Simulation summary

When Ca$_2$OS in Pmmn, no. 59 is calculated with MACE-MPA-0 (machine-learned potential), the V/N is 19.3 Å^3/atom. We ran MACE-MPA-0 (machine-learned potential) on Ta$_2$V$_2$Cr$_7$WMo$_4$ in I$\bar{4}$2m, no. 121 and found that its V/N is 14.2 Å^3/atom. We ran r2SCAN on MgTaVO6 in Cm and found that its V/N is 11.7 Å^3/atom. We ran r2SCAN on Zr3S in Cmcm and found that its V/N is 19.6 Å^3/atom. We ran PBEsol on Sr$_3$Lu$_4$O$_9$ in R3, no. 146 and found that its V/N is 15.2 Å^3/atom. When Ta$_4$W in I4/m, no. 87 is calculated with PET-OMat-S (machine-learned potential), the V/N is 17.8 Å^3/atom. We ran rMS-RPBEl on SrCaU$_2$O$_8$ in P2/m, no. 10 and found that its V/N is 13.6 Å^3/atom. When TiPt$_6$Zn in P4/mmm, no. 123 is calculated with SevenNet-l3i5 (machine-learned potential), the V/N is 15.3 Å^3/atom. When Na4MgGe2Se6 in C2 is calculated with r2SCAN, the V/N is 24.2 Å^3/atom. We ran r2SCAN on HgZn4S3Se2 in Imm2 and found that its V/N is 22.0 Å^3/atom. When ThCs2I2Br4 in I4/mmm, #139 is calculated with BEEF-vdW, the V/N is 47.4 Å^3/atom. We ran r2SCAN on Li3CuCl4 in R3m and found that its V/N is 20.0 Å^3/atom. When NbV5C4 in P4/m is calculated with PET-MAD-S 1.6 (machine-learned potential), the V/N is 9.7 Å^3/atom. When Co2C in Pnnm is calculated with HSE06, the V/N is 8.6 Å^3/atom. Experimentally, it has a volume of 9.38 Å³/atom (diffraction). We ran vdW-DF3-opt2 on CsRbK$_2$Na$_4$Se$_4$ in I4mm, no. 107 and found that its V/N is 30.2 Å^3/atom. When Pt$_3$In$_8$Ga in Pm$\bar{3}$m, no. 221 is calculated with MACE-MPA-0 (machine-learned potential), the V/N is 23.1 Å^3/atom. We ran PET-OMAD-S+D3(BJ) (machine-learned potential) on HfSnS$_4$ in Pmc2$_1$, no. 26 and found that its V/N is 21.0 Å^3/atom. When Pb$_2$GeO$_4$ (lead orthogermanate) in Fddd, no. 70 is calculated with HSE06, the V/N is 16.6 Å^3/atom. When Fe4CoIr7 in Cmmm is calculated with PBEsol (remark: not the ground state), the V/N is 12.7 Å^3/atom. When PtCu$_4$ in I4/m, no. 87 is calculated with PBEsol, the V/N is 12.2 Å^3/atom. We ran PET-OMat-S (machine-learned potential) on LaPt2Zn4 in P42/mnm and found that its V/N is 18.1 Å^3/atom. When Ti$_2$Al in Pnma, no. 62 is calculated with r2SCAN, the V/N is 16.5 Å^3/atom. We ran rev-vdW-DF2 on NbPt$_2$SeS$_2$Te$_3$ in Cm, no. 8 and found that its V/N is 24.0 Å^3/atom. When Gd2Ni8SiGe in Immm is calculated with PBEsol, the V/N is 13.4 Å^3/atom.